Simulation summary

Task: estimate the GGA-PBE result for Ga2BAs3 (space group Imm2).
Answer: min. optical phonon freq. at Γ (imag. as negative) 75.45 cm^-1

Task: estimate the PET-OMAD-S (machine-learned potential) result for SrO2 (space group I4/mmm) (constrained to the SrN2 lattice) (remark: without LO-TO splitting).
Answer: highest Γ-point phonon frequency 979 cm^-1
Experimentally, unstrained SrO2 (I4/mmm) has a highest zone-centre phonon of 865 cm⁻¹ (powder, Raman).

Q: What does GGA-PBEsol give for Sr2HfMnO6 (space group P4/mmm) (+2.4% (001) biaxial strain, out-of-plane dimension fixed) (remark: not the ground state; doubtful)?
A: The D(E) averaged from about 0.2 eV below to about 0.2 eV above EF is 0.212 states/eV per atom and the spin polarization near EF is 85.56 %.

Q: What does r²SCAN give for W3MoGeSi7 (space group Pm) (ε_biax = -3% in the (010) plane)?
A: The D(E) averaged from about 0.4 eV below to about 0.4 eV above EF is 0.097 states/eV per atom, the strain energy Es is 50.77 meV atom⁻¹ and the average in-plane stress (σxx + σyy)/2 (tensile > 0) is -21.09 GPa.

Q: What does r²SCAN give for K2MgH4 (space group I4/mmm) (ε_biax = +3.6% in the (001) plane)?
A: The low-frequency dielectric constant is 8.6.

Q: What does MACE-MPA-0 (machine-learned potential) give for SnGeO4 (space group F-43m)?
A: The V/N is 25.5 A^3/atom.

Task: estimate the AM05 result for LaPt2Ge2 (space group I4/mmm) (at 8 GPa).
Answer: D(E) averaged from about 0.2 eV below to about 0.2 eV above EF 0.608 states/eV per atom

Q: What does GGA-PBEsol give for FeCo3PtNi3 (space group Pmm2) (under uniaxial strain of +2.4% in the [010] direction, other dimensions fixed)?
A: The calculated E_gap is 0.00 eV.

Q: What does PW91 give for Nb2SC (space group Imm2) (remark: doubtful: it includes the strain energy of another functional's geometry)?
A: The formation energy from the elements is -0.69 eV atom⁻¹.

Task: estimate the GGA-PBEsol result for Tl3Br2I (space group P-6m2) (uniaxially strained by +1% along [0001]).
Answer: calculated E_gap 1.64 eV

Q: What does GGA-PBEsol give for Cs2PbCuBr6 (space group Fm-3m)?
A: The formation energy from the elements is -1.24 eV atom⁻¹.

Q: What does PBE0@PBE give for LiC (space group Immm) (ε_biax = -1.5% in the (100) plane)?
A: The calculated E_gap is 5.44 eV.